Crystal  Space group  System  lab value  Method  Remark  Volume [Å3/atom]
TiNH  F-43m  -  -  B1WC  -  8.2
ordered ZrMoAl0.75Ga0.25  Amm2, orthorhombic  biaxial ε∥ = -1.2%, (001) plane  -  DFT-PBEsol  -  17.4
LaCu2Zn2  Fmmm, orthorhombic  -  -  DFT-PBEsol  -  17.6
Li2TlAsTe4  I-42m, tetragonal  -  -  hybrid DFT (HSE06)  -  31.6
Mg2SnSiAs4  I-4  -  -  LAK  -  26.2
Na2CdO2  I4/mmm, tetragonal  -  -  DFT-PBEsol  -  15.4
RuIr2  Cmcm, orthorhombic  -  -  DFT (r2SCAN)  -  14.0
K2AgLiTeSe  I212121, orthorhombic  -  -  DFT-PBEsol  -  27.0
Ni2B  I4/mcm  -2.4% uniaxial strain along [001]  unstrained Ni2B (I4/mcm): volume 8.82 Å³/atom (diffraction)  PET-OMAD-S (machine-learned potential)  -  8.4
FeSi2  Fm-3m  -1% biaxial strain in the (111) plane  unstrained FeSi2 (P4/mmm): volume 12.47 Å³/atom (diffraction)  MACE-MPA-0 (machine-learned potential)  -  13.0
SrAu2MgGe  Imm2, orthorhombic  -  -  PET-MAD-S 1.6 (machine-learned potential)  -  22.2
Pt5In  P2/m  -  -  hybrid DFT (HSE06)  -  15.8
Mo4AlSiN2  P-6m2, hexagonal  -  -  DFT-PBEsol  -  12.4
Hf2Ti2P  P-3m1, trigonal  -  -  HSEsol  -  18.7
Cd3Zn2STe4  Cm  -1.2% biaxial strain in the (010) plane  -  Stillinger-Weber (force field)  -  29.3
Ba2AgAsO6  I4/m, tetragonal  -  -  HISS  -  13.2
K2MgGeSe3S  Cm, monoclinic  -  -  DFT-PBEsol  -  25.5
Pb3SeTe2  Immm, orthorhombic  biaxial ε∥ = +2%, (001) plane  -  BEEF-vdW  -  35.6
MgHfO3  R-3, rhombohedral  -  -  DFT-PBEsol  -  11.4
NbWV2Ge2  P4mm  -  -  DFT (r2SCAN)  -  14.9
Cu2CdGeS2Se2  Fmm2, orthorhombic  biaxial ε∥ = -2.4%, (001) plane  -  hybrid DFT (HSE06)  -  21.3
ZrNbW2N2  Amm2, orthorhombic  -  -  MACE-MPA-0 (machine-learned potential)  -  13.7
Si4C3Ge  I-42m  at 7.5 GPa  -  DFT-PBEsol  -  12.0
La6LuScO2  Fm-3m, cubic  biaxial ε∥ = -0.5%, (001) plane  -  rMS-RPBEl  -  27.0
RbHS  P21/m, monoclinic  -  -  DFT (r2SCAN)  -  26.6
ordered Na2CdSTe0.5Se0.5  Cm, monoclinic  -  -  DFT-PBEsol  -  24.5
WGe2  I4/mmm, tetragonal  ε_[110] = -1%, uniaxial  -  DFT (r2SCAN)  -  14.9
Ta3TiVN5  P3m1, trigonal  -  -  r2SCAN+SOC  -  10.1
CdAl4P4Te  R3m, rhombohedral  ε_[11-20] = -2%, uniaxial  -  HISS  -  22.3
Ti3CoIr2Al6  Cmmm, orthorhombic  under 10 GPa pressure  -  PET-OMAD-S (machine-learned potential)  -  13.5
Sn3PtS4Se2Te2  P1, triclinic  -  -  BEEF-vdW  doubtful: it relaxed to a cell whose proportions differ from the given one's by over 8%  27.7
TaRuRhAl  I-4m2, tetragonal  -  -  r2SCAN+SOC  -  14.7